First-principles data

- CdZnSSe [Cm], -3% biaxial strain in the (010) plane: Stillinger-Weber (force field) volume 23 A^3/atom
- Ni3IrSi4 [Pm, monoclinic], biaxially strained by +1% in the (100) plane: MACE-MPA-0 (machine-learned potential) volume 13 A^3/atom
- Nb2LaKO6 [P4/mmm, tetragonal]: DFT-PBEsol volume 13 A^3/atom
- AgIn2Au3 [C2/m, monoclinic]: WC volume 19 A^3/atom
- ordered InP0.75As0.25 [Amm2, orthorhombic], -1% axial strain in the [001] direction: GFN1-xTB (tight binding) volume 27 A^3/atom
- hexagonal close-packed platinum, biaxially strained by +4.5% in the (0001) plane: MACE-MPA-0 (machine-learned potential) volume 17 A^3/atom; vs lab value: unstrained Pt (Fm-3m): volume = 15.08 Å³/atom (diffraction)
- ordered NbW0.75Mo0.25 [Pm, monoclinic], biaxially strained by -3% in the (001) plane: PET-MAD-S 1.6 (machine-learned potential) volume 16 A^3/atom
- pyrochlore cadmium pyroantimonate: DFT-PBEsol volume 13 A^3/atom